{"formula": "Re₂V", "sg": "I4/mmm, No. 139", "xc": "HISS", "average volume per atom [Å³ per atom]": 13.8}
{"formula": "VRuCuZn", "sg": "F-43m", "xc": "DFT-HSE06", "remark": "doubtful", "average volume per atom [Å³ per atom]": 13.3}
{"formula": "CdHgSeTe", "sg": "R3m", "xc": "DFT-r2SCAN", "average volume per atom [Å³ per atom]": 32.3}
{"formula": "KLiMg3O4", "sg": "Cm", "xc": "DFT-PBEsol", "static dielectric constant κ": 9.4}
{"formula": "tungsten dinitride", "sg": "P-6m2, No. 187", "case": "biaxially strained by -1.2% in the (10-10) plane", "xc": "DFT-PBEsol", "lowest optical phonon frequency at Γ (imaginary shown as negative) [cm⁻¹]": 574.4, "direction-averaged optical dielectric constant": 13.40, "directionally averaged long-wavelength refractive index": 3.661}
{"formula": "ordered Mg₀.₅Cd₀.₂₅Zn₀.₂₅Se", "sg": "I-42m, No. 121", "case": "constrained to the Mg₂CdZnS₄ lattice", "xc": "DFT-r2SCAN", "calculated E_g (direct) [eV]": 2.772}
{"formula": "Pt₂TiS₆", "sg": "C2/m, No. 12", "xc": "HSE06+D3(BJ)", "remark": "doubtful", "m_e* [m_0]": 0.47}
{"formula": "In₂Cs", "sg": "Imma, No. 74", "xc": "optPBE-vdW", "average volume per atom [Å³ per atom]": 38.7}
{"formula": "KNbO3", "sg": "Amm2", "case": "+0.8% biaxial strain in the (010) plane", "xc": "PET-OMat-S+D3(BJ) (machine-learned potential)", "average volume per atom [Å³ per atom]": 13.5, "experiment": "unstrained KNbO3 (Amm2): volume 12.94 Å³/atom (diffraction)"}
{"formula": "RbLaO2", "sg": "P63/mmc", "case": "on the lattice of KLaO2", "xc": "DFT-r2SCAN", "remark": "without LO-TO splitting", "highest phonon wavenumber at q = 0 (without LO–TO splitting) [cm⁻¹]": 452}
{"formula": "HfGe", "sg": "P6₃/mmc, No. 194", "case": "initially NiAs-type", "xc": "AM05", "average volume per atom [Å³ per atom]": 20.1}
{"formula": "Cr₂Mo₆Sc₃Zr", "sg": "R3m, No. 160", "xc": "DFT-r2SCAN", "average volume per atom [Å³ per atom]": 17.3}
{"formula": "LuCsO₂", "sg": "P6₃/mmc, No. 194", "xc": "DFT-r2SCAN", "hole conductivity effective mass (directional harmonic mean) [m_0]": 1.247}
{"formula": "TiHfCSb", "sg": "P6₃mc, No. 186", "xc": "DFT (LDA)", "average volume per atom [Å³ per atom]": 15.4}
{"formula": "CoCu₂Ba₂O₂Se₂", "sg": "I4/mmm, No. 139", "xc": "PBEsol+SOC", "N(E) within ~0.2 eV of E_F [states/eV per atom]": 0.555, "max. atomic spin moment m_s [μ_B]": 1.975, "largest single-atom μ_orb (magnitude) [μ_B]": 0.141}
{"formula": "ZrNa₂RbKS₃Se", "sg": "Cm, No. 8", "xc": "DFT (LDA)", "m_e* [m_0]": 0.59}